PtTiS₄ [P3̄m1], Fe_Ti, 1 in 4 | rev-vdW-DF2 | lattice constant a: 3.480 Å | lattice constant c: 10.52 Å | mean distance from the doped site to its 6 nearest neighbours: 2.349 Å | change in volume per atom: -2.662 %
Nb2CN [Imm2] | r²SCAN | lattice constant a: 3.003 Å | lattice constant b: 5.721 Å | lattice constant c: 5.203 Å | density: 7.868 g/cm³ | mean distance to the nearest neighbour: 2.228 Å | shortest distance between two atoms: 2.225 Å
MnCsF₄ [P4/n] | r²SCAN | lattice constant a: 7.957 Å | lattice constant c: 6.332 Å; vs experiment: a = 7.944, c = 6.638 Å (293 K, diffraction)
ordered Ga₀.₇₅Al₀.₂₅Sb [Amm2], Pb_Ga (site 2 of 2), 16.7% Pb | r²SCAN | lattice constant a: 4.416 Å | lattice constant b: 8.857 Å | lattice constant c: 12.50 Å | mean distance from the doped site to its 4 nearest neighbours: 2.901 Å | change in volume per atom: 5.259 %